First-principles data

With DFT-PBE, we obtain for cubic cesium sodium yttrium chloride Cs2NaYCl6 (space group No. 225) an incompressibility of 18 GPa.
Calculations on tetragonal ZrGeO4 (space group No. 119) with MACE-MPA-0 (machine-learned potential) yield an incompressibility of 164 GPa. In experiments on ZrGeO4 (I41/a), the bulk modulus is 238 GPa.
With DFT-PBEsol, we obtain for hexagonal WN (space group No. 187) an incompressibility of 407 GPa. In experiments on it, the bulk modulus is 383 GPa.
Calculations on trigonal Hg3Zn3S5Se (space group No. 156) with PET-OMat-S (machine-learned potential) yield an incompressibility of 55 GPa.
Calculations on rhombohedral ordered AlP0.4As0.6 (space group No. 160) with PBE+D3(BJ) yield an incompressibility of 78 GPa.
With DFT (LDA), we obtain for NaCl-type CdS an incompressibility of 86 GPa. When CdS (P63mc) is measured, the bulk modulus is 62 GPa.
With PET-OMat-S (machine-learned potential), we obtain for fcc Ru an incompressibility of 293 GPa. As measured, Ru (hcp, P63/mmc) has a bulk modulus of 320.8 GPa.
Calculations on B1 InN with DFT-PBEsol yield an incompressibility of 179 GPa. Experiment gives InN (Fm-3m) a bulk modulus of 170 GPa.
Calculations on Ga3AsSb2 (space group I-4m2) with PBE+D3 yield an incompressibility of 53 GPa.
With SevenNet-0 (machine-learned potential), we obtain for orthorhombic tantalum niobium phosphide Ta2NbP3 (space group No. 38) an incompressibility of 176 GPa.
Calculations on BSb (space group P63/mmc) (at 3 GPa) with rev-vdW-DF2 yield an incompressibility of 69 GPa.
Calculations on rhombohedral platinum cobalt silicide PtCoSi4 (space group No. 166) with PET-OMat-S (machine-learned potential) yield an incompressibility of 163 GPa.
Calculations on orthorhombic ordered Sc0.75Ga0.25N (space group No. 47) (at the lattice parameters of Sc3InN4) with PET-MAD-S 1.6 (machine-learned potential) yield an incompressibility of 153 GPa.
With DFT-PBE, we obtain for tetragonal ZrH2 an incompressibility of 132 GPa. Experimentally, it has a bulk modulus of 119 GPa (body-centred tetragonal, powder, synchrotron X-ray diffraction in diamond anvil cell).
With DFT-PBE, we obtain for cubic vanadium nickel silicide VNiSi (space group No. 216) an incompressibility of 167 GPa.
With PET-OMat-S (machine-learned potential), we obtain for tetragonal lanthanum iron aluminum oxide La2FeAlO6 (space group No. 123) an incompressibility of 128 GPa.